DFT (PBE) gives 4H-Cu [P63/mmc] a volume per atom of 12.0 Å3/atom. Experiment gives Cu (Fm-3m) a volume of 11.60 Å³/atom (diffraction). r2SCAN meta-GGA predicts that GaAl2AsSb2 [Imm2] (at 6 GPa) has a frequency of the lowest Γ-point optical mode (negative values denote imaginary frequencies) of 60.73 cm^-1. DFT (PBEsol) gives tetragonal EuMnCoAs2 [I-4m2] a maximum local spin moment of 6.670 μ_B. MACE-MPA-0+D3(BJ) (machine-learned potential) gives Mg3Zn5O8 [P3m1] (P3m1 order with 12% unlike pairs) an E_form of -2.05 eV per atom. DFT (PBEsol) gives rhombohedral CdGeO3 (cadmium metagermanate) [R-3c] (+1% biaxial strain in the (0001) plane) (remark: doubtful) an average ε_∞ of 5.355 and a mean long-wavelength refractive index of 2.314. DFT (PBE) predicts that B2 MnZn [Pm-3m] (+1.6% biaxial strain in the (001) plane, other dimensions held) has an average distance from each atom to its closest neighbor of 2.645 Å, a smallest first-neighbour distance of zinc of 2.645 Å and a maximum distance from Zn to its first-shell neighbors of 2.645 Å. PBE+D3(BJ) predicts that tetragonal In2SbBi [P4mm] (-2.4% biaxial strain in the (110) plane) has a lattice parameter a of 4.890 Å, a unit cell dimension c of 4.666 Å, a volumetric mass density of 8.351 g/cm^3, an average distance from each atom to its closest neighbor of 3.072 Å, a smallest first-neighbour distance of indium of 3.059 Å and a maximum distance from In to its first-shell neighbors of 3.738 Å. LAK gives Nb2CuAl [Pmmm] (+1% biaxial strain in the (001) plane) (remark: doubtful) an average v_F of 3.688 10⁵ m/s.